monoclinic ordered In0.5Ga0.5P0.75As0.25 (Pm), (001) in-plane biaxial strain of -0.75% by r2SCAN meta-GGA → electron band mass 0.09 m₀
hexagonal SbCl5 (antimony(V) chloride) (P6_3/mmc), under 1 GPa pressure by PET-OMAD-S+D3(BJ) (machine-learned potential) → atomic volume 27.1 A^3/atom; vs lab value: SbCl5 (P63/mmc) at ambient pressure: volume = 31.50 Å³/atom (diffraction)
hexagonal Zr2S (P6_3/mmc), under 7.5 GPa pressure by rev-vdW-DF2 → computed bandgap 0.00 eV
CsRbLi2GeO4 (P-1), on the lattice of CsRbLi2SiO4 by DFT (PBEsol) (remark: doubtful) → hole effective mass m_h* harmonically averaged over directions 3.637 m₀
HfZr3P4 (P-3m1) by PET-MAD-S 1.6 (machine-learned potential) → atomic volume 18.5 A^3/atom
K2LiSb (Cmcm) by HSE06 hybrid DFT → atomic volume 35.7 A^3/atom
triclinic C4H4GaI3N2 (P-1) by HSE06+D3(BJ) (remark: doubtful) → hole effective mass m_h* harmonically averaged over directions 1.981 m₀
alpha-PbO2-type germanium(IV) oxide (Pbcn), (010) in-plane biaxial strain of -2% by HSE06 hybrid DFT → computed bandgap 4.39 eV; vs lab value: unstrained GeO2 (rutile, P42/mnm): band gap = 4.68 eV
rhombohedral Ag3NbS3Se (R3m) by r2SCAN meta-GGA → single-crystal elastic constant C13 19.21 GPa, single-crystal elastic constant C33 31.81 GPa, single-crystal elastic constant C44 16.77 GPa, Poisson's ratio (Hill) 0.297, polycrystalline P-wave velocity 3.002 km s⁻¹, polycrystalline transverse sound velocity 1.614 km s⁻¹
rhombohedral Ca2Ni3As (R-3m) by DFT-LDA (remark: doubtful: it includes the strain energy of another functional's geometry) → formation energy from the elements -0.46 eV atom⁻¹
trigonal ScGaSi2 (P-3m1) by SevenNet-l3i5 (machine-learned potential) → polycrystalline shear modulus in the Voigt-Reuss-Hill approximation 11.44 GPa, VRH-averaged elastic modulus E 32.82 GPa, single-crystal elastic constant C11 99.95 GPa, single-crystal elastic constant C12 86.17 GPa, single-crystal elastic constant C13 70.33 GPa, single-crystal elastic constant C33 95.15 GPa
rhombohedral SrPbSSe (R3m) by DFT (PBEsol) → hole effective mass m_h* harmonically averaged over directions 0.343 m₀, polycrystalline shear modulus in the Voigt-Reuss-Hill approximation 29.38 GPa, VRH-averaged elastic modulus E 74.30 GPa, single-crystal elastic constant C11 88.16 GPa, single-crystal elastic constant C12 27.63 GPa
trigonal HfZrSnSe6 (P312) by rev-vdW-DF2 → polycrystalline shear modulus in the Voigt-Reuss-Hill approximation 17.19 GPa, VRH-averaged elastic modulus E 43.48 GPa, single-crystal elastic constant C11 90.44 GPa, single-crystal elastic constant C12 28.51 GPa, single-crystal elastic constant C13 13.84 GPa, single-crystal elastic constant C33 29.89 GPa
tetragonal TiIr4Ge3 (I4/mmm) by HSE06 hybrid DFT → computed bandgap 0.00 eV
Na5BiO5 (C2/m), on the lattice of Ag5BiO5 by r2SCAN meta-GGA → computed minimum direct energy gap 1.432 eV
orthorhombic OsRhPtNi (Pmmm), (010) in-plane biaxial strain of +3.6% by MVS → average DOS within approximately ±0.2 eV of the Fermi level 1.528 states/eV per atom, ⟨v_F⟩ 2.840 10⁵ m/s
tetragonal Mg4Ag3 (I4/mmm) by PET-OMAD-S (machine-learned potential) (remark: without LO-TO splitting) → highest phonon wavenumber at q = 0 (without LO–TO splitting) 263 cm-1
tetragonal Zn2AlPN4 (I-4) by DFT (PBEsol) → single-crystal elastic constant C13 158.8 GPa, single-crystal elastic constant C33 288.7 GPa, single-crystal elastic constant C44 155.2 GPa, Poisson's ratio (Hill) 0.267, polycrystalline P-wave velocity 8.388 km s⁻¹, polycrystalline transverse sound velocity 4.727 km s⁻¹
KFeO3 (Pm-3m), spins up-up-down by DFT (PBEsol) → average nearest-neighbour interatomic distance 2.046 angstrom
triclinic CaBeP2Te3Se3 (P1) by PET-MAD-S 1.6+D3(BJ) (machine-learned potential) → bulk modulus B_0 19 GPa
orthorhombic CO2 (carbon dioxide) (Pbcn), under 4.5 GPa pressure by r2SCAN0 → computed minimum direct energy gap 9.719 eV
rhombohedral SrCoNi3O8 (R-3m) by DFT (PBEsol) → formation energy from the elements -1.28 eV atom⁻¹
rhombohedral In2Al5P5Sb2 (R3m) by HSE06 hybrid DFT → computed bandgap 0.95 eV
tetragonal Pd5Mn2Sb (I4/mmm) by PET-OMat-S (machine-learned potential) (remark: not the ground state; without LO-TO splitting) → highest phonon wavenumber at q = 0 (without LO–TO splitting) 234 cm-1